Computed values

Al2PSb (R3m) by PET-MAD-S 1.6+D3(BJ) (machine-learned potential) -> cell volume per atom 24.4 Å3/atom
L21 Ni$_2$MnIn by r²SCAN -> N(E) within ~0.2 eV of E$_F$ 0.712 states/eV per atom, mean carrier speed at the Fermi energy 4.353 10⁵ m/s, spin polarization P close to the Fermi level -51.88 %, maximum spin magnetic moment on a single atom 3.855 μ_B [lab value: ordered moment 3.7 μB (for Mn, 15 K, XMCD)]
hexagonal Co$_2$PGe (P-6m2) by PBEsol -> formation energy -0.44 eV/atom
InSc2BN4 (Cm), -1.5% biaxial strain in the (010) plane by PBEsol -> lowest q = 0 optical phonon frequency ν$_{opt}$ (minus sign if imaginary) -469.3 1/cm
orthorhombic ordered Sc$_{0.75}$In$_{0.25}$N (Pmmm) by PBEsol -> theoretical bandgap energy 0.63 eV
Lu2Si2O7 (C2/m), +1.2% uniaxial strain along [100] by PBEsol -> theoretical smallest valence-to-conduction band gap at the same k-point 4.555 eV [lab value: unstrained Lu2Si2O7 (C2/m): optical gap 7.15 eV (10 K, exciton peak in synchrotron VUV luminescence excitation)]
Ga2SeS (P-6m2), +2% uniaxial strain along [1-100] by PET-OMAD-S+D3(BJ) (machine-learned potential) -> cell volume per atom 21.8 Å3/atom
rhombohedral Rb$_2$MnNiF$_6$ (R3m) by PBE+U -> formation energy -2.83 eV/atom
monoclinic ordered Sn$_{0.375}$Ge$_{0.625}$ (Cm) by PBE -> lattice parameter a 16.00 Å, cell length b 4.302 Å, c-axis length 7.449 Å, D$_{calc}$ 5.258 g/cc, mean nearest-neighbour distance 2.571 Å, angle between the a and c axes of the conventional cell 117.6 degrees
hexagonal Ca$_3$TiCAs$_2$ (P-6m2) by r²SCAN -> N(E) within ~0.4 eV of E$_F$ 0.505 states/eV per atom, maximum spin magnetic moment on a single atom 0.611 μ_B
trigonal HfPtS$_4$ (P3m1), on the lattice of HfSnS4 by HSE06 -> theoretical bandgap energy 1.77 eV
orthorhombic LuNiZn (Pnma) by PBE -> magnetic moment per atom 0.00 Bohr magnetons per atom
orthorhombic Ti$_2$NbVS$_8$ (Pmmm) by PBE -> cell volume per atom 19.5 Å3/atom
Sr2BN2Br (R-3m) by PBE -> theoretical smallest valence-to-conduction band gap at the same k-point 3.021 eV
orthorhombic Ge$_2$N$_2$O (Cmc2$_1$) by MACE-MPA-0 (machine-learned potential) -> lowest q = 0 optical phonon frequency ν$_{opt}$ (minus sign if imaginary) 125.2 1/cm
Al2Re (P-3m1) by PBEsol -> theoretical bandgap energy 0.00 eV